| crystal | space group | case | functional | remark | result | experimental value |
|---|---|---|---|---|---|---|
| Cu2NiSn | P4/mmm | -4.5% uniaxial strain along [110] | DFT-r2SCAN | - | mean transverse strain 1.379 % | - |
| YScSe | P4/nmm | - | PET-MAD-S 1.6 (machine-learned potential) | - | volume 21.9 Å³ per atom | - |
| MnNi3Pt | I4mm, tetragonal | on the lattice of MnNi3Co | DFT-r2SCAN | - | net moment 1.23 μB per atom | - |
| LaMnGe | P4/nmm, tetragonal | -1% uniaxial strain along [001] | DFT-r2SCAN | doubtful: it relaxed to a cell whose proportions differ from the given one's by over 8% | density of states within about 0.2 eV of the Fermi level 0.456 states/eV per atom; spin polarisation near the Fermi level -52.70 %; largest spin moment on one atom 4.024 μB; orbital moment of the most magnetic element 0.006 μB; energy relative to the unstrained cell 0.353 meV/atom; uniaxial stress, positive in tension -0.564 GPa | unstrained LaMnGe (P4/nmm): ordered moment = 3.58 μB (for Mn, 2 K, neutron powder diffraction) |
| LiSb3O4Br2 | Amm2, orthorhombic | +1% biaxial strain in the (100) plane | DFT-r2SCAN | - | calculated band gap 2.04 eV | - |
| MnCo5Al6 | Cmmm, orthorhombic | - | DFT-r2SCAN | - | net moment 0.46 μB per atom | - |
| Ru2CuAl | P2/m | - | MACE-MPA-0 (machine-learned potential) | - | volume 13.6 Å³ per atom | - |
| CrPt6Cu | Fm-3m, cubic | - | PBEsol+DMFT | - | largest lasting moment of a d shell in the paramagnet 3.453 μB; largest instantaneous moment of a d shell 3.712 μB | - |
| Ni8AgIn3 | P-6m2, hexagonal | - | DFT-PBEsol | - | energy of formation 0.05 eV per atom | - |
| β-Ge3N4 | P6_3/m, hexagonal | +1.2% shear strain between [1-100] and [11-20] | DFT-HSE06 | - | mean electron mass 0.27 electron masses | - |
| Ca2VO4 | I4/mmm | on the lattice of Sr2VO4 | DFT-HSE06 | - | net moment 0.14 μB per atom | - |
| LaZnSbS | R-3m, rhombohedral | - | MACE-MPA-0 (machine-learned potential) | - | bulk modulus 52 GPa | - |